First-principles data

Q: What does r2SCAN give for ReO3 [P4/mmm]?
A: The ρ_calc is 7.397 g cm⁻³, the average nearest-neighbor distance ⟨dNN⟩ is 1.873 Å, the cell parameter a is 3.745 Å, the unit-cell edge length c is 3.748 Å and the shortest distance between rhenium and a neighbouring atom is 1.873 Å.
Measurements on ReO3 (cubic, Pm-3m) find a density of 7.424 g/cm³ (293 K, X-ray density).

Q: What does r2SCAN give for ordered Sn0.5Ge0.5 [P3m1] (pressure: 4.5 GPa)?
A: The ΔV/V0 is -7.101 %.

Task: estimate the HSE06 result for MgNiO2 [Pmmm] (uniaxial strain ε = -4.5% along [001]).
Answer: frequency of the highest optical mode at Γ in the computed cell 645.4 cm⁻¹, maximum site-projected spin moment 1.676 Bohr magnetons, E(ε) − E(0) 21.55 meV/atom and applied uniaxial stress (σ > 0 for tension) -18.05 GPa

Task: estimate the PBEsol result for Ba3HfSn2O9 [P-3m1].
Answer: mean atomic volume 14 Å^3/atom

Task: estimate the r²SCAN+D3(BJ) result for ZrTa3Si2Ge2Te4 [Fmm2].
Answer: enthalpy of formation -0.5 eV atom⁻¹

Task: estimate the evGW0@r²SCAN result for ordered NaMg0.5Hg0.5F3 [R3].
Answer: theoretical smallest valence-to-conduction band gap at the same k-point 7.165 eV

Q: What does HSE06 give for Ag2CdGeS4 [I-4]?
A: The theoretical energy gap is 1.9 eV.
In experiments on Ag2CdGeS4 (Pna21), the band gap is 2.32 eV (UV/vis/NIR diffuse reflectance).

Task: estimate the r²SCAN+D3(BJ)-ATM result for YAgGa2Al [F222].
Answer: theoretical energy gap 0.0 eV